Computed values

1. PdZn2 [P-3m1]: vdW-DF3-opt2 (remark: without LO-TO splitting) highest optical phonon frequency at Γ 203 cm⁻¹
2. ZnNi2AuN [No. 123], on the lattice of MgNi2AuN: DFT (PBEsol) (remark: without LO-TO splitting) highest optical phonon frequency at Γ 547 cm⁻¹
3. c-BP, +3% shear strain between [110] and [001]: PBEsol+D3(BJ) (remark: without LO-TO splitting) highest optical phonon frequency at Γ 843 cm⁻¹ [expt.: unstrained BP (zinc blende, F-43m): highest zone-centre phonon = 794 cm⁻¹ (300 K, Raman scattering)]
4. Sr2CaPt3Si6 [No. 12]: DFT (r2SCAN) (remark: without LO-TO splitting) highest optical phonon frequency at Γ 366 cm⁻¹
5. Ni2Ge [No. 194], +0.5% biaxial strain in the (11-20) plane: DFT (r2SCAN) (remark: without LO-TO splitting) highest optical phonon frequency at Γ 298 cm⁻¹
6. Hf2CSi [No. 194]: hybrid DFT (HSE06) (remark: without LO-TO splitting) highest optical phonon frequency at Γ 599 cm⁻¹
7. ilmenite-type NaNbO3 [No. 148]: hybrid DFT (HSE06) (remark: without LO-TO splitting) highest optical phonon frequency at Γ 814 cm⁻¹
8. Cu2Ga3 [No. 164], +1.5% uniaxial strain along [0001]: PET-OMAD-S (machine-learned potential) (remark: without LO-TO splitting) highest optical phonon frequency at Γ 204 cm⁻¹
9. In2B2AsP3 [P3m1]: DFT (PBEsol) (remark: without LO-TO splitting) highest optical phonon frequency at Γ 840 cm⁻¹
10. In2SSeTe [No. 8]: PET-OMat-S+D3(BJ) (machine-learned potential) (remark: without LO-TO splitting) highest optical phonon frequency at Γ 279 cm⁻¹
11. Ga4PAsSb2 [No. 160], at 1.5 GPa: DFT (r2SCAN) (remark: without LO-TO splitting) highest optical phonon frequency at Γ 361 cm⁻¹
12. hexagonal YSi2: DFT (LDA) (remark: without LO-TO splitting) highest optical phonon frequency at Γ 425 cm⁻¹
13. Cd3Sn2SeTe4 [No. 107], on the lattice of Pb3Sn2SeTe4: DFT (PBEsol) (remark: doubtful: a control may not isolate what it is meant to, or may not be quite as described; without LO-TO splitting) highest optical phonon frequency at Γ 159 cm⁻¹
14. TiPt4Al3 [No. 139], on the lattice of TiRu4Al3: DFT (r2SCAN) (remark: without LO-TO splitting) highest optical phonon frequency at Γ 384 cm⁻¹
15. L12-ordered Fe3Pt, -3% biaxial strain in the (111) plane: MEAM (force field) (remark: without LO-TO splitting) highest optical phonon frequency at Γ 266 cm⁻¹
16. Ag4Al [No. 71], at 10 GPa: hybrid DFT (HSE06) (remark: without LO-TO splitting) highest optical phonon frequency at Γ 243 cm⁻¹
17. Ni2CuGa [P4/mmm], +4.5% shear strain between [110] and [001]: DFT (PBEsol) (remark: without LO-TO splitting) highest optical phonon frequency at Γ 291 cm⁻¹
18. LiCuSc2Se4 [I-42m], +1.8% shear strain between [100] and [001]: DFT (r2SCAN) (remark: without LO-TO splitting) highest optical phonon frequency at Γ 317 cm⁻¹
19. YbNi2Si2 [No. 139], +1.5% biaxial strain in the (100) plane, other dimensions held: DFT (PBEsol) (remark: without LO-TO splitting) highest optical phonon frequency at Γ 364 cm⁻¹
20. Pb3ZnSn2Te6 [No. 38], on the lattice of Pb3CdSn2Te6: DFT (PBEsol) (remark: without LO-TO splitting) highest optical phonon frequency at Γ 142 cm⁻¹
21. ZrNiSi2 [No. 129]: hybrid DFT (HSE06) (remark: without LO-TO splitting) highest optical phonon frequency at Γ 380 cm⁻¹
22. InAlBP3 [No. 8]: PBEsol+D3 (remark: without LO-TO splitting) highest optical phonon frequency at Γ 703 cm⁻¹
23. MgY2Te4 [No. 166], on the lattice of MgBi2Te4: PET-MAD-S 1.6+D3(BJ) (machine-learned potential) (remark: without LO-TO splitting) highest optical phonon frequency at Γ 235 cm⁻¹
24. ZrAl2 [P6/mmm]: DFT (r2SCAN) (remark: without LO-TO splitting) highest optical phonon frequency at Γ 414 cm⁻¹